First-principles data

Crystal & Symmetry & Case & Functional & Remark & Result & experiment \\
\hline
InAl₃As₃Sb & Pm & Zn_Al defect (next to 4 As), 1-in-12 replacement & DFT (PBEsol) & - & theoretical largest spacing between adjacent energy levels near the Fermi level 0.709 eV; theoretical E_gap (HOMO-LUMO) 0.000 eV & - \\
Mg₃Cd₃Zn₂Se₈ & P-4 & Sb_Cd defect (site 2 of 2), 1-in-6 replacement & MS1 & doubtful & theoretical largest spacing between adjacent energy levels near the Fermi level 0.606 eV & - \\
CrSeBr & P3m1 & neutral Vac_Se defect, supercell of 27 atoms & DD-RSH-CAM & - & theoretical largest spacing between adjacent energy levels near the Fermi level 1.772 eV; theoretical E_gap (HOMO-LUMO) 0.000 eV; total spin moment per cell 29 μB; max. atomic spin moment ms 3.699 μB & - \\
La2Ti2SiO9 & C2/m & - & HSE06 hybrid DFT & - & theoretical largest spacing between adjacent energy levels near the Fermi level 4.371 eV; theoretical E_gap (HOMO-LUMO) 4.371 eV & - \\
Cd2ZnS3 & Cm & P substituting for S (site 5 of 6), 1 in 18 & r²SCAN+D3(BJ) & - & theoretical largest spacing between adjacent energy levels near the Fermi level 1.525 eV; theoretical E_gap (HOMO-LUMO) 0.000 eV & - \\
ilmenite-type ZnSnO3 & R-3 & Ta substituting for Sn, 12.5% Ta & r²SCAN+SOC & - & theoretical largest spacing between adjacent energy levels near the Fermi level 2.272 eV; theoretical E_gap (HOMO-LUMO) 0.000 eV & undoped ZnSnO3 (R-3): band gap 3.7 eV (powder, optical absorption) \\
SrLaAgSeTe₂ & Cmcm & Sb_Se defect, 1-in-6 replacement & r2SCAN meta-GGA & - & theoretical largest spacing between adjacent energy levels near the Fermi level 1.147 eV; theoretical E_gap (HOMO-LUMO) 0.000 eV & - \\
Cd₂STe & Cm & - & DD-RSH-CAM & - & theoretical largest spacing between adjacent energy levels near the Fermi level 1.383 eV; theoretical E_gap (HOMO-LUMO) 1.383 eV & - \\
tetragonal BaTiO₃ & P4mm & - & evGW0@r²SCAN & - & theoretical largest spacing between adjacent energy levels near the Fermi level 3.854 eV; theoretical E_gap (HOMO-LUMO) 3.854 eV & band gap 3.3 eV (tetragonal) \\
VMoF₆ & R-3 & neutral Va_Mo defect, supercell of 32 atoms & PBEsol+U & doubtful & theoretical largest spacing between adjacent energy levels near the Fermi level 0.581 eV & - \\
In2S3 & Pbam & - & EV93 & - & theoretical largest spacing between adjacent energy levels near the Fermi level 1.885 eV; theoretical E_gap (HOMO-LUMO) 1.885 eV & In2S3 (beta, tetragonal, I41/amd): band gap 2.0 eV (single crystal, optical absorption) \\
MgGaAlSe2Te2 & P1 & Br substituting for Se (site 1 of 2), 1 in 10 & DD-r²SCANH & doubtful & theoretical largest spacing between adjacent energy levels near the Fermi level 1.402 eV & - \\
GdCuOSe & P4/nmm & As_Se defect, 1-in-8 replacement & HSE06 hybrid DFT & - & theoretical largest spacing between adjacent energy levels near the Fermi level 1.943 eV; theoretical E_gap (HOMO-LUMO) 0.000 eV; max. atomic spin moment ms 6.847 μB & - \\
AlB₅N₆ & P3m1 & - & evGW@r²SCAN & - & theoretical largest spacing between adjacent energy levels near the Fermi level 5.151 eV; theoretical E_gap (HOMO-LUMO) 5.151 eV & - \\
Mg₆NiO₈ & Fm-3m & - & optB86b-vdW+U & - & theoretical largest spacing between adjacent energy levels near the Fermi level 3.058 eV; theoretical E_gap (HOMO-LUMO) 1.627 eV & - \\
BaSb & P-62m & neutral Vac_Ba defect (site 2 of 2), supercell of 36 atoms & r2SCAN meta-GGA & - & theoretical largest spacing between adjacent energy levels near the Fermi level 0.366 eV; theoretical E_gap (HOMO-LUMO) 0.000 eV & - \\
Mn₂InTaO₆ & R3 & N_O defect (site 1 of 2), 1-in-24 replacement & HISS & - & theoretical largest spacing between adjacent energy levels near the Fermi level 3.288 eV; theoretical E_gap (HOMO-LUMO) 3.288 eV; total spin moment per cell 1 μB; max. atomic spin moment ms 4.404 μB & - \\
CdZn₂SSe₂ & I-4m2 & - & PBEsol+D3 & - & theoretical largest spacing between adjacent energy levels near the Fermi level 1.159 eV; theoretical E_gap (HOMO-LUMO) 1.159 eV & - \\
CaHSBr & P6₃mc & Se_Br defect, 1-in-18 replacement & DFT-LDA & - & theoretical largest spacing between adjacent energy levels near the Fermi level 3.272 eV; theoretical E_gap (HOMO-LUMO) 0.334 eV & - \\
CsAcTe₂ & R-3m & - & HSE06 hybrid DFT & - & theoretical largest spacing between adjacent energy levels near the Fermi level 2.565 eV; theoretical E_gap (HOMO-LUMO) 2.565 eV & - \\
PbCd3Se2Te2 & Pm & neutral Cd vacancy (site 1 of 3), 32-atom cell & HSE06 hybrid DFT & - & theoretical largest spacing between adjacent energy levels near the Fermi level 1.194 eV; theoretical E_gap (HOMO-LUMO) 1.194 eV & - \\
MgHgZn₂Te₄ & P3m1 & neutral Hg_Mg defect, supercell of 32 atoms & HSE06 hybrid DFT & - & theoretical largest spacing between adjacent energy levels near the Fermi level 1.234 eV; theoretical E_gap (HOMO-LUMO) 1.234 eV & - \\
ZnTe & P6₄22 & S_Te defect, 1-in-12 replacement & r2SCAN meta-GGA & - & theoretical largest spacing between adjacent energy levels near the Fermi level 0.925 eV; theoretical E_gap (HOMO-LUMO) 0.925 eV & undoped ZnTe (F-43m): band gap 2.26 eV \\
clausthalite (PbSe) & - & Si_Pb defect, 1-in-16 replacement & SOGGA11-X & - & theoretical largest spacing between adjacent energy levels near the Fermi level 1.931 eV; theoretical E_gap (HOMO-LUMO) 1.931 eV & undoped PbSe (halite, Fm-3m): band gap 0.27 eV \\
LiBaP & P6₃/mmc & - & DD-RSH-CAM & - & theoretical largest spacing between adjacent energy levels near the Fermi level 1.693 eV; theoretical E_gap (HOMO-LUMO) 1.693 eV & - \\
InGaAs₂ & Pmc2₁ & neutral Vac_As defect (site 2 of 2), supercell of 32 atoms & HSE06 hybrid DFT & - & theoretical largest spacing between adjacent energy levels near the Fermi level 0.868 eV; theoretical E_gap (HOMO-LUMO) 0.000 eV & undoped Ga0.5In0.5As (alloy, F-43m): band gap 0.75 eV \\
InAl₄P₃Sb₂ & R3m & Cd_In defect, 1-in-4 replacement & HSE06 hybrid DFT & - & theoretical largest spacing between adjacent energy levels near the Fermi level 0.950 eV; theoretical E_gap (HOMO-LUMO) 0.000 eV & - \\
Cu₂CdSiSe₄ & Pmn2₁ & Zn_Si defect, 1-in-4 replacement & HSE06 hybrid DFT & - & theoretical largest spacing between adjacent energy levels near the Fermi level 1.441 eV; theoretical E_gap (HOMO-LUMO) 0.000 eV & - \\
Li₂SiTeO₆ & R3 & neutral Vac_Li defect (6-fold site), supercell of 70 atoms & DFT (PBEsol) & - & theoretical largest spacing between adjacent energy levels near the Fermi level 3.429 eV; theoretical E_gap (HOMO-LUMO) 0.000 eV & - \\
FeSi₂ & Cmce & - & DD-PBE0 & - & theoretical largest spacing between adjacent energy levels near the Fermi level 0.985 eV; theoretical E_gap (HOMO-LUMO) 0.985 eV & band gap 0.81 eV (beta (orthorhombic), single crystal, 70 K, optical transmission) \\
B₃Si & Imma & Tl_Si defect (site 1 of 2), 1-in-16 replacement & evGW0@r²SCAN & doubtful & theoretical largest spacing between adjacent energy levels near the Fermi level 0.732 eV & undoped B3Si (Imma): band gap 2.0 eV (diffuse reflectance) \\
Hf₃Sn₂S₇Se₃ & P3m1 & - & HSE06+D3(BJ) & - & theoretical largest spacing between adjacent energy levels near the Fermi level 1.043 eV; theoretical E_gap (HOMO-LUMO) 1.043 eV & - \\